Calculated properties

Q: What does PBEsol give for Sn3Si7 (space group R3m)?
A: The cell volume per atom is 24.0 Å^3/atom.

Task: estimate the PBE+D3(BJ) result for beta-GaS (space group P63/mmc) (started as P63/mmc).
Answer: cell volume per atom 21.6 Å^3/atom
When it is measured, the volume is 21.57 Å³/atom (diffraction).

Q: What does revPBE+D3(BJ) give for cubic In₂Ge₂O₇ (under an applied pressure of 4.5 GPa)?
A: The cell volume per atom is 10.6 Å^3/atom.
In the lab, In2Ge2O7 (C2/m) at ambient pressure shows a volume of 12.73 Å³/atom (300 K, diffraction).

Q: What does PBE+U give for MnCrCd₂O₅ (space group Ima2)?
A: The cell volume per atom is 12.8 Å^3/atom.

Q: What does PBEsol give for Ga3AsSb2 (space group I-4m2) (-3% biaxial strain in the (001) plane)?
A: The cell volume per atom is 25.7 Å^3/atom.

Q: What does PET-OMat-S (machine-learned potential) give for t-VLaO₄ ((100) plane strained biaxially by +3%)?
A: The cell volume per atom is 16.3 Å^3/atom.
Experimentally, unstrained VLaO4 (P21/c) has a volume of 13.90 Å³/atom (293 K, diffraction).

Q: What does Stillinger-Weber (force field) give for ZnHgCdTe₃ (space group Imm2) ((001) plane strained biaxially by -3%)?
A: The cell volume per atom is 31.0 Å^3/atom.

Q: What does SevenNet-0 (machine-learned potential) give for InY3Al2N6 (space group P3m1)?
A: The cell volume per atom is 15.7 Å^3/atom.

Q: What does optB88-vdW give for Cd₄SSe₂Te (space group P4mm)?
A: The cell volume per atom is 25.1 Å^3/atom.

Task: estimate the SevenNet-l3i5 (machine-learned potential) result for Nb₂O₅ (space group Pmmn).
Answer: cell volume per atom 14.7 Å^3/atom
As measured, Nb2O5 (C2/c) has a volume of 11.91 Å³/atom (diffraction).

Q: What does PBEsol give for MoW₂Si₆ (space group C222) ((100) plane strained biaxially by +2.4%)?
A: The cell volume per atom is 13.8 Å^3/atom.

Q: What does PBEsol give for CuSrOTe (space group Cmcm)?
A: The cell volume per atom is 22.3 Å^3/atom.